1. Sc2RhAl (Fm-3m), spin-orbit: if heavy: linear response in r2SCAN electron-phonon coupling λ in r2SCAN, with any correction for spin-orbit coupling 0.36
2. BaSnS2 (P21/c): an optimally tuned hybrid (PBE-based, with a spin-orbit correction) computed excess of the least direct gap over the band gap, by the optimally tuned hybrid 0.15 eV
3. hexagonal YGaO3 (P63cm): Boltzmann equation in r2SCAN share of the lattice thermal conductivity that is tunnelling between modes at 300 K by the Boltzmann equation in r2SCAN 6.85 %, ratio of the best direction's lattice thermal conductivity to the worst's at 300 K by the Boltzmann equation in r2SCAN 1.55, lattice thermal conductivity in its worst direction at 300 K by the Boltzmann equation in r2SCAN 9.58 W/(m K), mean width of the phonons, as a share of their frequency, at 300 K by the Boltzmann equation in r2SCAN 2.77 %, mean lattice thermal conductivity in r2SCAN at 300 K 11.4 W/(m K)
4. CaLaAl3O7 (P21): HSE06 hybrid DFT lattice thermal conductivity along a at 300 K by the Boltzmann equation in HSE06 1.57 W/(m K), lattice thermal conductivity along b at 300 K by the Boltzmann equation in HSE06 1.92 W/(m K), lattice thermal conductivity along c at 300 K by the Boltzmann equation in HSE06 1.98 W/(m K), free path beyond which half of the heat is carried at 300 K by the Boltzmann equation in HSE06 7.1 nm, mean lattice thermal conductivity with one isotope of each element at 300 K by the Boltzmann equation in HSE06 1.83 W/(m K), share of the heat-carrying phonons' scattering that is by four-phonon collisions at 300 K by the Boltzmann equation in HSE06 17.6 %
5. half-Heusler MgPtSb: r2SCAN meta-GGA shear modulus 40 GPa, Young's modulus 106 GPa
6. Zn2TeO5 (C2/c): r2SCAN meta-GGA Debye mean of the sound speeds 2.98 km/s, highest sound speed in any direction 6.80 km/s, lowest sound speed in any direction 1.84 km/s, acoustic impedance of a polycrystal 36.6 MRayl, least lattice thermal conductivity at 300 K by Cahill's model 1.07 W/(m K)
7. (132)-oriented Hg2ZnSe3 surface (Imm2): r2SCAN+rVV10 surface energy 0.4 J/m²
8. ordered Mg0.5Zn0.5Te (P-4m2): AMSET without the carriers' screening of phonons (r2SCAN's bands fitted to HSE06's, with spin-orbit coupling) share of polar phonons in the pure crystal's scattering of electrons at 600 K 97 %, ratio of the best axis's peak power factor with electrons at 600 K by AMSET to the worst axis's at that doping 1.2, peak power factor with electrons at 600 K by AMSET along the best axis 7.0 μW/(cm K²), conductivity with 10¹⁹ electrons per cm³ at 600 K by AMSET 138 S/cm, mobility with 10¹⁹ electrons per cm³ at 600 K by AMSET 86 cm²/(V s)
9. ScSbSe3 (P21/m): r2SCAN+D4 lattice thermal conductivity along a at 300 K by the Boltzmann equation in r2SCAN 4.32 W/(m K), lattice thermal conductivity along b at 300 K by the Boltzmann equation in r2SCAN 6.32 W/(m K), lattice thermal conductivity along c at 300 K by the Boltzmann equation in r2SCAN 0.90 W/(m K), share of the heat-carrying phonons' scattering that is by four-phonon collisions at 300 K by the Boltzmann equation in r2SCAN 4.5 %, free path beyond which half of the heat is carried at 300 K by the Boltzmann equation in r2SCAN 59.0 nm, mean lattice thermal conductivity with one isotope of each element at 300 K by the Boltzmann equation in r2SCAN 3.89 W/(m K)
10. AlSiS (R-3m): DD-r2SCANH computed band gap 1.9 eV
11. TlYP2Se6 (P21): r2SCAN meta-GGA lattice thermal conductivity along a at 300 K by the Boltzmann equation in r2SCAN 0.60 W/(m K), lattice thermal conductivity along b at 300 K by the Boltzmann equation in r2SCAN 0.63 W/(m K), lattice thermal conductivity along c at 300 K by the Boltzmann equation in r2SCAN 0.32 W/(m K), free path beyond which half of the heat is carried at 300 K by the Boltzmann equation in r2SCAN 21.7 nm, mean lattice thermal conductivity with one isotope of each element at 300 K by the Boltzmann equation in r2SCAN 0.52 W/(m K), share of the heat-carrying phonons' scattering that is by four-phonon collisions at 300 K by the Boltzmann equation in r2SCAN 16.7 %
12. YbBr2 (Fm-3m): r2SCAN meta-GGA shear modulus 11 GPa, Young's modulus 31 GPa
13. AuTl2Sn3 (Cm): r2SCAN, from the Fermi surface mean plasma frequency 4.46 eV
14. Y4Ga2O (I4/mmm): r2SCAN meta-GGA density 5.26 g/cm³, energy above competing phases 69 meV/atom, cohesive energy 4.89 eV/atom, states at Fermi level 0.25 per eV per atom
15. Fe3Co7 (P4/mmm): r2SCAN+rVV10, for the best-conducting or the mean polarisation (remark: above a zero of ε1 at 2.10 eV that is too damped to count) energy of the lowest plasmon for the best-conducting or the mean polarisation 15.70 eV
16. Bi2MnSe4 (C2/m): r2SCAN meta-GGA density 6.88 g/cm³, energy above competing phases 4 meV/atom, cohesive energy 3.13 eV/atom
17. La3Mo2O10 (P1): r2SCAN+U lowest optical vibration 87 cm⁻¹
18. La2MoO6 (I41/acd): r2SCAN meta-GGA shear modulus 48 GPa, Young's modulus 125 GPa
19. RhAl2Si2 (C2/m): r2SCAN meta-GGA net moment 0.0 μB per atom
20. V7Pt (Im-3m): r2SCAN+DMFT at 600 K with a fixed double counting resistivity's change with a tenth of the assumed scattering rate 85 %
21. Y2O3 (R-3c): r2SCAN meta-GGA energy of formation -3.8 eV per atom [observed: Y2O3 (Ia-3): formation enthalpy = -1906.7 kJ/mol]
22. AgCrSe2 (R3m): r2SCAN meta-GGA net moment 0.0 μB per atom [observed: saturation moment per atom = 0.7 μB (hexagonal delafossite-type, polar R3m, single crystal, in a saturating field, pulsed-field magnetization)]
23. NaSn4S8 (F-43m): r2SCAN+rVV10 energy of formation -0.6 eV per atom
24. Ba2MgTe3 (Pnma): AMSET (on r2SCAN's bands) mobility of electrons in the photodiode 25.9 cm²/(V s), mobility of holes in the photodiode 11.5 cm²/(V s)
25. MnSb3 (Im-3): r2SCAN meta-GGA bulk modulus 41 GPa
26. Cu2TiTe3 (C2/m): r2SCAN+rVV10 volume 23 Å³ per atom [observed: volume = 22.98 Å³/atom (diffraction)]
27. CuFeO3 (R-3): r2SCAN+U shear modulus 91 GPa, Young's modulus 239 GPa
28. Sr2Ni(SeO3)3 (P-1): r2SCAN+U free path beyond which half of the heat is carried at 300 K by the Boltzmann equation in r2SCAN+U 16.0 nm, share of the heat-carrying phonons' scattering that is by four-phonon collisions at 300 K by the Boltzmann equation in r2SCAN+U 17.1 %
29. fcc Ag: r2SCAN meta-GGA phonon-limited resistivity at 300 K along the best direction in r2SCAN, with any correction for spin-orbit coupling 1.78 μΩ cm
30. GdCuW2O8 (P-1): Slack's formula on r2SCAN+U's elastic constants lattice thermal conductivity at 300 K by Slack's formula 1.71 W/(m K)
31. Hf3SiO8 (I-42m): HSE06 hybrid DFT energy of formation -3.4 eV per atom
32. (100)-oriented Sr2Au5Zn5 surface (Cmmm): r2SCAN meta-GGA surface energy 0.9 J/m²